| Formula | Symmetry | Case | experimental value | Functional | Remark | Result |
|---|---|---|---|---|---|---|
| La<sub>2</sub>Cu<sub>3</sub>Al(10-10) | #194 | 14.4-Å-thick slab | - | HSE06 hybrid DFT | - | electronic density of states near the Fermi level (within about 0.2 eV) 0.432 states/eV per atom |
| AuCuSn<sub>2</sub> | #2 | In<sub>Au</sub> (site 1 of 2), 1/6 substitution | - | GGA-PBEsol | - | energy of substitution 0.9 eV |
| Cs<sub>2</sub>HgF<sub>4</sub>(001) | #139 | 21.4-Å-thick slab | - | DFT-LDA | - | ionisation energy 5.2 eV |
| Pt2Ni3Sn4 | P3m1 | (11-20) surface, 4.2 Å film | - | HSE06 hybrid DFT | doubtful: it includes the strain energy of another functional's geometry | surface energy per unit area 1.2 J/m² |
| CsNaSb | #139 | - | - | optPBE-vdW | - | electronic density of states near the Fermi level (within about 0.2 eV) 0.168 states/eV per atom |
| Ba<sub>3</sub>Sr<sub>3</sub>TiO<sub>8</sub> | #12 | - | - | SevenNet-l3i5+D3(BJ) (machine-learned potential) | doubtful: the cell and its end members may not have kept one structure | Sr<sub>6</sub>TiO<sub>8</sub>–Ba<sub>6</sub>TiO<sub>8</sub> mixing energy (Fm-3m endmembers as reference) 36.01 meV atom⁻¹ |
| TiSn<sub>3</sub>S<sub>2</sub>Se<sub>6</sub> | #8 | atomically thin sheet, layer count 1 | - | DFT-LDA | - | electronic density of states near the Fermi level (within about 0.2 eV) 0.133 states/eV per atom |
| Cs2GeBr6 | Fm-3m | neutral Br-on-Ge antisite, 36-atom cell, from the pure elements | - | GGA-PBEsol | - | defect formation enthalpy ΔH<sub>f</sub> 3.9 eV |
| Sr<sub>4</sub>Ca<sub>3</sub> | - | slab cut parallel to the (110) plane, ~10 Å thick ({110} of the parent cubic lattice) | - | DFT-LDA | - | electronic density of states near the Fermi level (within about 0.2 eV) 1.230 states/eV per atom |
| SbTeBr | #156 | S<sub>Te</sub>, 1/9 substitution | - | DFT-LDA | - | energy of substitution -0.1 eV |
| VTe4 | P4/nbm | sheet, 1 layer | - | r²SCAN+D3(BJ) | - | energy of cleavage 0.4 J/m² |
| YNiGeSi(001) | #63 | 4.0-Å-thick slab | - | GGA-PBEsol | - | E<sub>vac</sub> − E<sub>F</sub> 4.4 eV |
| La2Rh3PdGa4 | C222 | Sn substituting for Ga (site 1 of 3), 1 in 12 | - | r2SCAN meta-GGA | - | electronic density of states near the Fermi level (within about 0.4 eV) 0.587 states/eV per atom |
| Ni<sub>3</sub>Pb | #221 | - | - | GGA-PBEsol | - | cell volume per atom 13 Å³/atom |
| Mg<sub>5</sub>Zn | #155 | Ga<sub>Zn</sub>, 1/8 substitution | - | r²SCAN+SOC | - | electronic density of states near the Fermi level (within about 0.4 eV) 0.314 states/eV per atom |
| Al(001) | #213 | 5.2-Å-thick slab | bulk Al (phase not stated): band gap = 0 eV (a metal, no gap) | HSE06 hybrid DFT | - | theoretical bandgap energy 0.0 eV |
| ilmenite-type ZnSnO3 | R-3 | Re substituting for Zn, 1 in 8 | - | r2SCAN meta-GGA | - | unit-cell edge length a 5.341 Å; lattice parameter c 14.16 Å; average bond length at the dopant site (6 nearest neighbors) 2.043 Å; per-atom volume change ΔV/V<sub>0</sub> 2.339 % |
| HgZn<sub>7</sub>S<sub>7</sub>Te | #6 | - | - | r2SCAN meta-GGA | - | unit-cell edge length a 6.805 Å; cell length b 3.911 Å; lattice parameter c 12.85 Å |
| Zn<sub>3</sub>SbI<sub>3</sub> | #6 | Zn<sub>Sb</sub><sup>0</sup>, 28-atom cell, μ<sub>i</sub> = μ<sub>i</sub>(pure element) | - | PET-OMat-S (machine-learned potential) | - | defect formation enthalpy ΔH<sub>f</sub> 1.8 eV |
| MgRuFeP<sub>2</sub> | #119 | Pt<sub>Ru</sub>, 1/5 substitution | - | GGA-PBEsol | - | energy of substitution 0.4 eV |
| Hf<sub>3</sub>ZrCN<sub>3</sub> | #221 | V<sub>N</sub><sup>0</sup>, 32-atom cell, μ<sub>i</sub> = μ<sub>i</sub>(pure element) | - | MACE-MPA-0 (machine-learned potential) | - | defect formation enthalpy ΔH<sub>f</sub> 3.7 eV |
| MgAu<sub>6</sub> | #123 | V<sub>Au</sub><sup>0</sup> (8-fold site), simulation box of 28 atoms | - | MS1 | - | electronic density of states near the Fermi level (within about 0.4 eV) 0.269 states/eV per atom |
| Co3Pd2Ni3 | R3m | - | - | r²SCAN+rVV10 | - | electronic density of states near the Fermi level (within about 0.2 eV) 0.945 states/eV per atom; spin polarisation near the Fermi level -68.20 %; maximum local spin moment 2.026 Bohr magnetons |
| 3R-WS<sub>2</sub> | #160 | atomically thin sheet, layer count 1 | WS2 (R3m): optical gap = 2.02 eV (film, 1 layer, photoluminescence band centre) | GW (G₀W₀@r²SCAN) | - | theoretical bandgap energy 2.9 eV |
| Ag7Cu2 | C2/m | (100) surface, 17.3 Å film | - | GGA-PBEsol | - | electronic density of states near the Fermi level (within about 0.2 eV) 0.292 states/eV per atom |
| LaCsSeTe | #160 | - | - | PET-OMAD-S (machine-learned potential) | - | cell volume per atom 38 Å³/atom |
| Rb2AgFeF6 | Fm-3m | Hg substituting for Ag, 1 in 4 | - | vdW-DF-cx+U | not the ground state | maximum local spin moment 4.380 Bohr magnetons |
| Ti<sub>3</sub>Ta<sub>2</sub>Nb<sub>2</sub>N<sub>7</sub> | #8 | V<sub>Ti</sub><sup>0</sup> (site 1 of 3), simulation box of 42 atoms | - | r2SCAN meta-GGA | - | electronic density of states near the Fermi level (within about 0.4 eV) 0.426 states/eV per atom |
| Ti2NbCo | Cmmm | - | - | PBEsol+DMFT | - | highest long-lived on-site d-electron moment in the paramagnetic (PM) phase 0.246 Bohr magnetons; maximum instantaneous local moment of a d shell 1.758 Bohr magnetons; quasiparticle mass renormalization 1.272 |
| 2H-ScCuO<sub>2</sub> | #194 | Pb<sub>Cu</sub>, 1/8 substitution | - | r2SCAN meta-GGA | - | unit-cell edge length a 3.212 Å; lattice parameter c 11.66 Å; average bond length at the dopant site (2 nearest neighbors) 2.266 Å; per-atom volume change ΔV/V<sub>0</sub> 2.382 % |
| Ti6C5F | C2/m | neutral Ti vacancy (site 1 of 2), 36-atom cell | - | r²SCAN+rVV10 | - | electronic density of states near the Fermi level (within about 0.4 eV) 0.251 states/eV per atom |
| Ta<sub>3</sub>W<sub>5</sub> | #229 | substitutional vanadium impurity at the Ta site, 1/12 substitution | - | r²SCAN+SOC | - | electronic density of states near the Fermi level (within about 0.4 eV) 0.547 states/eV per atom |